Computed values

| Crystal | Symmetry | System | Functional | Remark | Result | lab value |
|---|---|---|---|---|---|---|
| MoTiTe4 | P4/mmm | +0.75% biaxial strain in the (001) plane | WC | - | net magnetic moment 0.40 μB/atom | - |
| ZrTiO4 | Cmmm | +0.8% biaxial strain in the (100) plane | PET-OMAD-S (machine-learned potential) | - | volume 11.6 Å³/atom | - |
| YGa<sub>2</sub>AlP<sub>4</sub> | Pm, monoclinic | - | AM05 | - | hole mass (harmonic mean over directions) 0.968 m_e | - |
| InAlAsBi | Pm | - | SevenNet-0 (machine-learned potential) | without LO-TO splitting | highest zone-center phonon frequency 285 cm-1 | - |
| B2 ScAl | Pm-3m, cubic | -1.2% (001) biaxial strain | DFT (PBE) | doubtful: differences from other cells or methods may come from unequal k-meshes, smearings or other settings | lowest optical phonon at the zone centre (negative if imaginary) 279.4 cm⁻¹ | - |
| B3AlN2As2 | P3m1 | - | DFT (PBEsol) | - | volume 11.1 Å³/atom | - |
| TaTiSi<sub>2</sub> | Pmmm, orthorhombic | - | PET-OMat-S (machine-learned potential) | - | shear modulus (Hill average) 69.03 GPa; Young's modulus (Hill average) 180.3 GPa; Poisson's ratio (Hill average) 0.306; longitudinal speed of sound in a polycrystal 5.654 km/s; transverse speed of sound in a polycrystal 2.988 km/s; elastic Debye temperature 400.6 K | - |
| wurtzite GaP | P63mc | +2.4% uniaxial strain along [11-20] | GFN1-xTB (tight binding) | - | volume 22.8 Å³/atom | unstrained GaP (F-43m): volume 20.24 Å³/atom (diffraction) |
| BiTaSe<sub>4</sub> | P-6m2, hexagonal | -0.75% (0001) biaxial strain | PBE+D3(BJ) | - | lattice constant a 3.529 Å; lattice constant c 13.26 Å; density 8.192 g/cm³; mean distance to the nearest neighbour 2.748 Å; shortest distance from Bi to its first shell of neighbours 2.875 Å; longest distance from Bi to its first shell of neighbours 2.875 Å | - |
| Ba2ZnMoO6 | Fm-3m | -2.25% biaxial strain in the (001) plane | MACE-MPA-0 (machine-learned potential) | - | volume 13.7 Å³/atom | - |
| InAlAsSb | R3m, rhombohedral | - | DFT (PBEsol) | - | volume 28.5 Å³/atom | - |
| Ba2ZrTiO6 | Pmm2 | -0.5% biaxial strain in the (010) plane | DFT (PBE) | - | longest distance from Ti to its first shell of neighbours 2.066 Å; strain normal to the (010) plane 0.317 % | - |